Within HSE06+D3(BJ), C6H3F3 (C2/c) (at p = 4.5 GPa) is found to have a minimum optical phonon frequency ω_min at the Γ point (imaginary modes negative) of 49.57 cm^-1.
Within PBEsol, Zr5TaSi4 (P4/m) (under biaxial strain of -1.2% in the (001) plane) is found to have a calculated band-gap energy of 0.00 eV.
Within HSE06, ScSeTe (P-1) is found to have a calculated band-gap energy of 0.89 eV.
ScZr2In3 (Cmmm) was studied in r2SCAN, where its formation energy from the elements equals -0.46 eV/atom.
La2YO2 (I4/mmm) (+2.4% uniaxial strain along [100]) was studied in PBEsol, where its DOS near EF (about ±0.2 eV) equals 1.518 states/eV per atom, its strain energy equals 3.764 meV/atom and its uniaxial tensile stress (negative in compression) equals 1.641 GPa.
Rb2MgMnF6 (P4/mmm) (under biaxial strain of +1.5% in the (001) plane) was studied in rSCAN (remark: not the ground state), where its magnetic moment equals 0.50 μ_B/atom.
Within TM, WTa2Se6 (P-6m2) is found to have a calculated band-gap energy of 0.00 eV.
RuAsSe (P21) was studied in HSE06 (remark: doubtful: it includes the strain energy of another functional's geometry), where its formation energy from the elements equals -0.64 eV/atom.
Ca2CdSeO6 (Fm-3m) was studied in PBEsol, where its CBM effective mass equals 0.24 m₀.
Within r2SCAN, Fe2Pd3Pt2Ni (Amm2) is found to have a magnetic moment of 1.05 μ_B/atom.
Within r2SCAN, Mn2FeNi2CoAl2 (P-4m2) (remark: doubtful: the cells may be in different spin or electronic states, so their differences needn't come from the stated change) is found to have a magnetic moment of 1.13 μ_B/atom.
Within r²SCAN+rVV10, ordered ReSe1.5Te0.5 (P3m1) is found to have a formation energy from the elements of -0.04 eV/atom.
HfZrSnSe6 (R-3) (ordered R-3 structure with 100% unlike-atom pairs) was studied in r²SCAN+D3(BJ), where its formation energy from the elements equals -1.14 eV/atom.
VO2 (Fmm2) (with the lattice vectors of TaO2) was studied in rVV10, where its magnetic moment equals 0.25 μ_B/atom.
Mg2Hg2SSe3 (R3m) ([1-100] axis strained by +1.5%, remaining dimensions unchanged) was studied in PBEsol, where its strain energy equals 1.357 meV/atom and its uniaxial tensile stress (negative in compression) equals 1.121 GPa.
Within PBEsol, Co2Pt2Cu3 (C2/m) (under biaxial strain of +1.5% in the (001) plane) is found to have a cell length a of 11.08 Å, a lattice parameter b of 2.694 Å, a lattice parameter c of 6.347 Å, a D_calc of 13.18 g/cm3, an avg. NN distance rNN of 2.505 Å and a shortest Cu–X distance (X in the first shell) of 2.462 Å.
Within TM, RhPt6Ag3 (P3m1) (remark: doubtful: it includes the strain energy of another functional's geometry) is found to have a formation energy from the elements of 0.03 eV/atom.
Pb2TiO4 (I4/mmm) (at p = 3 GPa) was studied in r2SCAN, where its calculated band-gap energy equals 1.64 eV.
Within PET-OMat-S (machine-learned potential), La2Pd4Pt2Al (C2/m) is found to have a formation energy from the elements of -0.92 eV/atom.
Experimentally, Mg0.25Zn0.75S (alloy, P63mc) has a band gap of 3.95 eV (film, 300 K, optical transmission). Within GW (G₀W₀@HSE06), ordered Mg0.25Zn0.75S (P-43m) is found to have a calculated band-gap energy of 4.11 eV.
Within r2SCAN, BaPdSe2O6 (C2/c) is found to have a formation energy from the elements of -1.43 eV/atom.
CaPb2Ti3O9 (Cmmm) (at 4.5 GPa) was studied in PET-OMat-S (machine-learned potential), where its mean atomic volume equals 12.0 Å³ per atom.
Within PBEsol, AgVF6 (R-3) is found to have an elastic modulus C33 of 28.10 GPa, an elastic modulus C44 of 14.43 GPa, a Poisson's ratio from the Hill-averaged bulk and shear moduli of 0.240, an isotropic aggregate VP of 2.414 km/s, a shear sound speed (polycrystalline) of 1.411 km/s and a Debye temperature (elastic) of 192.4 K.
Within HSE06, CoPd5C2 (C2) is found to have a mean atomic volume of 12.4 Å³ per atom.
Within revTPSS, Ca3PbSe4 (I4/mmm) (remark: doubtful: it includes the strain energy of another functional's geometry) is found to have a formation energy from the elements of -1.75 eV/atom.
Within MACE-MPA-0 (machine-learned potential), CoAlGe (P4/nmm) is found to have a G_Hill of 67.56 GPa, an E_VRH of 174.2 GPa, an elastic modulus C11 of 220.5 GPa, an elastic modulus C12 of 53.77 GPa, an elastic modulus C13 of 104.2 GPa and an elastic modulus C33 of 323.3 GPa.
PdIn2F5 (P4/mmm) was studied in SevenNet-l3i5 (machine-learned potential) (remark: without LO-TO splitting), where its highest Γ-point phonon frequency equals 437 cm^-1.
Within HSE06+D3, Zr2PtS6 (P-31m) (under biaxial strain of -1% in the (0001) plane) is found to have an E_onset (α = 10 μm⁻¹) of 2.284 eV, a spectral reflectance at 589 nm of 32.77 %, an optical constant n at 589 nm of 3.677, an imaginary refractive index (589 nm) of 0.048, an optical constant n at 193 nm of 2.083 and an imaginary refractive index (193 nm) of 1.738.
Ta2V (I4/mmm) was studied in RPA@r²SCAN, where its formation energy from the elements equals 0.03 eV/atom.
Within PET-OMat-S (machine-learned potential), IrRh3 (Pm-3m) is found to have a compression modulus of 268 GPa.
Within LAK, AgPAsN (C2) (ordered C2 structure with 50% unlike-atom pairs) (remark: doubtful: the cells may differ in a second way, such as a distortion that only some of them made, so their differences needn't come from the stated change) is found to have a DOS near EF (about ±0.4 eV) of 0.219 states/eV per atom.
Within PBEsol, CuZn2GaTe4 (I-42m) is found to have a formation energy from the elements of -0.32 eV/atom.